Ca$_5$PdAg$_4$ (No. 123) (+1% [100] uniaxial strain, lateral dimensions fixed) was studied in DFT (PBEsol), where its density of states within about 0.2 eV of the Fermi energy equals 0.593 states/eV per atom, its strain energy per atom equals 0.526 meV per atom and its σ (uniaxial, tension positive) equals 0.617 GPa. Within TM, HfSn2PtS8 (P3m1) is found to have a computed smallest valence-to-conduction band gap at the same k-point of 1.583 eV. PtCuO$_4$ (No. 109) was studied in r2SCAN meta-GGA, where its density of states within about 0.4 eV of the Fermi energy equals 0.523 states/eV per atom, its spin polarisation near the Fermi level equals -20.59 % and its max. atomic spin moment m$_s$ equals 0.499 Bohr magnetons. WOCl$_2$ (No. 12) (at 3 GPa) was studied in r2SCAN+rVV10, where its largest W–ligand distance in the first coordination shell equals 1.889 Å and its relative volume change equals -6.743 %. Co$_5$Pd$_3$ (No. 160) (spin-polarized, FM) was studied in optPBE-vdW, where its total magnetic moment per atom equals 1.2 μB/atom. MgHg3Se3Te (Amm2) was studied in DFT-LDA, where its volume equals 30 A^3/atom. Within DFT-LDA, BSiSbN4 (R3) is found to have a hole effective mass (harmonic mean over directions) of 1.340 m₀. Kr (No. 225) (at 4 GPa) was studied in GLLB-SC, where its m$_e$* equals 0.40 m₀. As measured, Kr (solid, Fm-3m) at ambient pressure has an electron mass of 0.5 m_e (from Wannier series of methyl iodide impurity, impurity absorption spectra). Within DFT (PBEsol), BeSiAs2 (Amm2) (remark: without LO-TO splitting) is found to have a highest Γ-point phonon frequency of 584 1/cm. Within DFT (PBEsol), SrCuSeF (No. 129) is found to have a volume of 18 A^3/atom. Experiment gives it a volume of 18.25 Å³/atom (diffraction). Within HSE06 hybrid DFT, Mo3Ru3Ga2 (R3m) is found to have a density of states within about 0.2 eV of the Fermi energy of 0.149 states/eV per atom. W$_2$MoSiC$_4$ (No. 156) ((0001) in-plane biaxial strain of -2%) was studied in r2SCAN-L, where its density of states within about 0.4 eV of the Fermi energy equals 0.495 states/eV per atom. Within HSE06 hybrid DFT, ZrTa$_2$TiO$_8$ (No. 10) (at 7.5 GPa) is found to have a total magnetic moment per atom of 0.2 μB/atom. Within MACE-MPA-0 (machine-learned potential), MnFeCo$_2$Si$_2$ (No. 26) is found to have a lowest optical phonon frequency at Γ (imaginary shown as negative) of 108.2 1/cm. YCo$_2$P$_2$ (No. 129) was studied in OFR2, where its total magnetic moment per atom equals 0.1 μB/atom. Within PET-OMAD-S+D3(BJ) (machine-learned potential), Hf$_3$SnS$_5$Se$_3$ (No. 156) is found to have a heat of formation of -1.3 eV/atom. Within MACE-MPA-0 (machine-learned potential), PbMgSn2S4 (Cmmm) (on the lattice of PbMgSn2Se4) is found to have a modulus of rigidity (Hill average) of 17.05 GPa, an E$_{Hill}$ of 43.23 GPa, a Poisson's ratio (Hill) of 0.268, an isotropic aggregate V$_P$ of 3.400 km/s, a transverse sound velocity v$_t$ of the polycrystalline aggregate of 1.913 km/s and a Debye temperature derived from elastic moduli of 212.3 K. Ti3MoCo2Si2Ge (Ima2) was studied in DFT (PBEsol), where its heat of formation equals -0.8 eV/atom. Au4Sn (I4/m) was studied in BEEF-vdW, where its density of states within about 0.2 eV of the Fermi energy equals 0.370 states/eV per atom. c-TiS$_2$ (uniaxial [001] strain of -2.4%) was studied in WC, where its strain energy per atom equals 1.960 meV per atom and its σ (uniaxial, tension positive) equals -1.422 GPa. Within rVV10, C$_2$Cl$_4$N$_3$P (No. 63) ((010) in-plane biaxial strain of -0.75%) is found to have a strain energy per atom of 0.176 meV per atom and an average in-plane normal stress (+ tensile, − compressive) of -0.202 GPa. Within rVV10, C6H14N4O4S2 (P-1) (at 1 GPa) is found to have a volume of 9 A^3/atom. Experimentally, C6H14N4O4S2 (P-1) at ambient pressure has a volume of 10.85 Å³/atom (300 K, diffraction). Within r2SCAN meta-GGA, RbAg$_2$AuS$_2$ (No. 12) (C2/m site ordering, fraction of unlike pairs = 67%) is found to have a volume of 28 A^3/atom. Cs$_2$KVCl$_6$ (No. 225) was studied in DFT (PBEsol), where its volume equals 30 A^3/atom.